According to DFT (r2SCAN), yttrium(III) phosphate [P21/c] has a lattice thermal conductivity along a at 300 K by the Boltzmann equation in r2SCAN of 3.94 W/(m K), a lattice thermal conductivity along b at 300 K by the Boltzmann equation in r2SCAN of 3.81 W/(m K), a lattice thermal conductivity along c at 300 K by the Boltzmann equation in r2SCAN of 3.71 W/(m K), a free path beyond which half of the heat is carried at 300 K by the Boltzmann equation in r2SCAN of 15.5 nm, a mean lattice thermal conductivity with one isotope of each element at 300 K by the Boltzmann equation in r2SCAN of 3.72 W/(m K) and a share of the heat-carrying phonons' scattering that is by four-phonon collisions at 300 K by the Boltzmann equation in r2SCAN of 9.6 %. As measured, YPO4 (I41/amd) has a thermal conductivity of 12.02 W/(m K) (polycrystal, 98% dense, 293 K, from thermal diffusivity and specific heat).

At the r2SCAN+rVV10 level, CuSc2Se4 [Fd-3m] (remark: without scattering by electrons; metallic, and in good metals electrons carry most of the heat; the lattice part leaves out scattering by electrons, so may be too high) shows a lattice thermal conductivity along a at 300 K by the Boltzmann equation in r2SCAN of 5.55 W/(m K), a lattice thermal conductivity along b at 300 K by the Boltzmann equation in r2SCAN of 5.55 W/(m K), a lattice thermal conductivity along c at 300 K by the Boltzmann equation in r2SCAN of 5.55 W/(m K), a mean lattice thermal conductivity with one isotope of each element at 300 K by the Boltzmann equation in r2SCAN of 5.63 W/(m K) and a lattice thermal conductivity in its best direction at 300 K by the Boltzmann equation in r2SCAN of 5.55 W/(m K).

According to DFT (r2SCAN), MgAlCrO4 spinel [Imma] (remark: without scattering by spins) has a lattice thermal conductivity along a at 300 K by the Boltzmann equation in r2SCAN of 37.88 W/(m K), a lattice thermal conductivity along b at 300 K by the Boltzmann equation in r2SCAN of 43.78 W/(m K), a lattice thermal conductivity along c at 300 K by the Boltzmann equation in r2SCAN of 43.38 W/(m K), a mean lattice thermal conductivity with one isotope of each element at 300 K by the Boltzmann equation in r2SCAN of 42.34 W/(m K) and a lattice thermal conductivity in r2SCAN at 300 K in the best direction of 43.78 W/(m K).

At the DFT (r2SCAN) level, Al2SnO4F2 [Pnma] shows a lattice thermal conductivity along a at 300 K by the Boltzmann equation in r2SCAN of 8.12 W/(m K), a lattice thermal conductivity along b at 300 K by the Boltzmann equation in r2SCAN of 9.23 W/(m K), a lattice thermal conductivity along c at 300 K by the Boltzmann equation in r2SCAN of 7.92 W/(m K), a free path beyond which half of the heat is carried at 300 K by the Boltzmann equation in r2SCAN of 45.8 nm, a mean lattice thermal conductivity with one isotope of each element at 300 K by the Boltzmann equation in r2SCAN of 8.56 W/(m K) and a share of the heat-carrying phonons' scattering that is by four-phonon collisions at 300 K by the Boltzmann equation in r2SCAN of 2.7 %.

According to DFT (r2SCAN), LaSc3Te6 [P21/m] has a lattice thermal conductivity along a at 300 K by the Boltzmann equation in r2SCAN of 0.96 W/(m K), a lattice thermal conductivity along b at 300 K by the Boltzmann equation in r2SCAN of 2.27 W/(m K), a lattice thermal conductivity along c at 300 K by the Boltzmann equation in r2SCAN of 1.39 W/(m K), a free path beyond which half of the heat is carried at 300 K by the Boltzmann equation in r2SCAN of 16.2 nm, a mean lattice thermal conductivity with one isotope of each element at 300 K by the Boltzmann equation in r2SCAN of 1.56 W/(m K) and a share of the heat-carrying phonons' scattering that is by four-phonon collisions at 300 K by the Boltzmann equation in r2SCAN of 6.3 %.

According to DFT (r2SCAN), TlMn2Se4 [P2/m] (remark: without scattering by electrons or spins; metallic, and in good metals electrons carry most of the heat; the lattice part leaves out scattering by electrons, so may be too high) has a lattice thermal conductivity along a at 300 K by the Boltzmann equation in r2SCAN of 1.08 W/(m K), a lattice thermal conductivity along b at 300 K by the Boltzmann equation in r2SCAN of 1.34 W/(m K), a lattice thermal conductivity along c at 300 K by the Boltzmann equation in r2SCAN of 0.26 W/(m K), a mean lattice thermal conductivity with one isotope of each element at 300 K by the Boltzmann equation in r2SCAN of 0.90 W/(m K) and a lattice thermal conductivity in its best direction at 300 K by the Boltzmann equation in r2SCAN of 1.34 W/(m K).

According to DFT (r2SCAN), geikielite (magnesium titanium trioxide) [R-3] has a lattice thermal conductivity along a at 300 K by the Boltzmann equation in r2SCAN of 12.29 W/(m K), a lattice thermal conductivity along b at 300 K by the Boltzmann equation in r2SCAN of 12.29 W/(m K), a lattice thermal conductivity along c at 300 K by the Boltzmann equation in r2SCAN of 11.35 W/(m K), a free path beyond which half of the heat is carried at 300 K by the Boltzmann equation in r2SCAN of 47.9 nm, a mean lattice thermal conductivity with one isotope of each element at 300 K by the Boltzmann equation in r2SCAN of 12.11 W/(m K) and a share of the heat-carrying phonons' scattering that is by four-phonon collisions at 300 K by the Boltzmann equation in r2SCAN of 4.3 %. As measured, it has a thermal conductivity of 6.7 W/(m K) (ceramic, 298 K, 1.7% porosity) and a thermal conductivity of 7.53 W/(m K) (commercial dielectric ceramic grade).

According to DFT (r2SCAN), Na3ScBr6 [P-31c] has a lattice thermal conductivity along a at 300 K by the Boltzmann equation in r2SCAN of 0.46 W/(m K), a lattice thermal conductivity along b at 300 K by the Boltzmann equation in r2SCAN of 0.46 W/(m K), a lattice thermal conductivity along c at 300 K by the Boltzmann equation in r2SCAN of 0.58 W/(m K), a free path beyond which half of the heat is carried at 300 K by the Boltzmann equation in r2SCAN of 12.1 nm, a mean lattice thermal conductivity with one isotope of each element at 300 K by the Boltzmann equation in r2SCAN of 0.50 W/(m K) and a share of the heat-carrying phonons' scattering that is by four-phonon collisions at 300 K by the Boltzmann equation in r2SCAN of 17.0 %.

According to DFT (r2SCAN), CuAlTeS [I212121] has a lattice thermal conductivity along a at 300 K by the Boltzmann equation in r2SCAN of 3.86 W/(m K), a lattice thermal conductivity along b at 300 K by the Boltzmann equation in r2SCAN of 3.93 W/(m K), a lattice thermal conductivity along c at 300 K by the Boltzmann equation in r2SCAN of 4.01 W/(m K), a free path beyond which half of the heat is carried at 300 K by the Boltzmann equation in r2SCAN of 102.0 nm, a mean lattice thermal conductivity with one isotope of each element at 300 K by the Boltzmann equation in r2SCAN of 3.97 W/(m K) and a share of the heat-carrying phonons' scattering that is by four-phonon collisions at 300 K by the Boltzmann equation in r2SCAN of 16.4 %.

At the r2SCAN+rVV10 level, ordered Cd0.5Zn0.5Te0.75Se0.25 [C2] shows a lattice thermal conductivity along a at 300 K by the Boltzmann equation in r2SCAN of 4.47 W/(m K), a lattice thermal conductivity along b at 300 K by the Boltzmann equation in r2SCAN of 4.65 W/(m K), a lattice thermal conductivity along c at 300 K by the Boltzmann equation in r2SCAN of 4.74 W/(m K), a free path beyond which half of the heat is carried at 300 K by the Boltzmann equation in r2SCAN of 116.7 nm, a mean lattice thermal conductivity with one isotope of each element at 300 K by the Boltzmann equation in r2SCAN of 4.69 W/(m K) and a share of the heat-carrying phonons' scattering that is by four-phonon collisions at 300 K by the Boltzmann equation in r2SCAN of 18.4 %.

At the DFT (r2SCAN) level, Cu2SnTeS2 [Imm2] shows a lattice thermal conductivity along a at 300 K by the Boltzmann equation in r2SCAN of 5.55 W/(m K), a lattice thermal conductivity along b at 300 K by the Boltzmann equation in r2SCAN of 4.56 W/(m K), a lattice thermal conductivity along c at 300 K by the Boltzmann equation in r2SCAN of 4.58 W/(m K), a free path beyond which half of the heat is carried at 300 K by the Boltzmann equation in r2SCAN of 98.0 nm, a mean lattice thermal conductivity with one isotope of each element at 300 K by the Boltzmann equation in r2SCAN of 4.96 W/(m K) and a share of the heat-carrying phonons' scattering that is by four-phonon collisions at 300 K by the Boltzmann equation in r2SCAN of 17.9 %.

At the DFT (r2SCAN) level, Cu2SiTe3 [Cc] shows a lattice thermal conductivity along a at 300 K by the Boltzmann equation in r2SCAN of 6.32 W/(m K), a lattice thermal conductivity along b at 300 K by the Boltzmann equation in r2SCAN of 6.21 W/(m K), a lattice thermal conductivity along c at 300 K by the Boltzmann equation in r2SCAN of 6.29 W/(m K), a free path beyond which half of the heat is carried at 300 K by the Boltzmann equation in r2SCAN of 125.5 nm, a mean lattice thermal conductivity with one isotope of each element at 300 K by the Boltzmann equation in r2SCAN of 6.35 W/(m K) and a share of the heat-carrying phonons' scattering that is by four-phonon collisions at 300 K by the Boltzmann equation in r2SCAN of 12.3 %.

According to DFT (r2SCAN), Cs2Li2GeO4 [P-1] has a lattice thermal conductivity along a at 300 K by the Boltzmann equation in r2SCAN of 1.29 W/(m K), a lattice thermal conductivity along b at 300 K by the Boltzmann equation in r2SCAN of 1.18 W/(m K), a lattice thermal conductivity along c at 300 K by the Boltzmann equation in r2SCAN of 0.79 W/(m K), a free path beyond which half of the heat is carried at 300 K by the Boltzmann equation in r2SCAN of 15.0 nm, a mean lattice thermal conductivity with one isotope of each element at 300 K by the Boltzmann equation in r2SCAN of 1.08 W/(m K) and a share of the heat-carrying phonons' scattering that is by four-phonon collisions at 300 K by the Boltzmann equation in r2SCAN of 12.2 %.

At the r2SCAN+rVV10 level, Ba4Bi2O [I4mm] shows a lattice thermal conductivity along a at 300 K by the Boltzmann equation in r2SCAN of 1.61 W/(m K), a lattice thermal conductivity along b at 300 K by the Boltzmann equation in r2SCAN of 1.61 W/(m K), a lattice thermal conductivity along c at 300 K by the Boltzmann equation in r2SCAN of 0.79 W/(m K), a free path beyond which half of the heat is carried at 300 K by the Boltzmann equation in r2SCAN of 15.1 nm, a mean lattice thermal conductivity with one isotope of each element at 300 K by the Boltzmann equation in r2SCAN of 1.34 W/(m K) and a share of the heat-carrying phonons' scattering that is by four-phonon collisions at 300 K by the Boltzmann equation in r2SCAN of 11.8 %.

At the DFT (r2SCAN) level, MgTe [F-43m] shows a lattice thermal conductivity along a at 300 K by the Boltzmann equation in r2SCAN of 18.13 W/(m K), a lattice thermal conductivity along b at 300 K by the Boltzmann equation in r2SCAN of 18.13 W/(m K), a lattice thermal conductivity along c at 300 K by the Boltzmann equation in r2SCAN of 18.13 W/(m K), a free path beyond which half of the heat is carried at 300 K by the Boltzmann equation in r2SCAN of 122.3 nm, a mean lattice thermal conductivity with one isotope of each element at 300 K by the Boltzmann equation in r2SCAN of 19.22 W/(m K) and a share of the heat-carrying phonons' scattering that is by four-phonon collisions at 300 K by the Boltzmann equation in r2SCAN of 19.0 %.

At the DFT (r2SCAN) level, In2Te2Se [Cc] shows a lattice thermal conductivity along a at 300 K by the Boltzmann equation in r2SCAN of 1.97 W/(m K), a lattice thermal conductivity along b at 300 K by the Boltzmann equation in r2SCAN of 1.38 W/(m K), a lattice thermal conductivity along c at 300 K by the Boltzmann equation in r2SCAN of 2.11 W/(m K), a free path beyond which half of the heat is carried at 300 K by the Boltzmann equation in r2SCAN of 54.6 nm, a mean lattice thermal conductivity with one isotope of each element at 300 K by the Boltzmann equation in r2SCAN of 1.78 W/(m K) and a share of the heat-carrying phonons' scattering that is by four-phonon collisions at 300 K by the Boltzmann equation in r2SCAN of 20.0 %.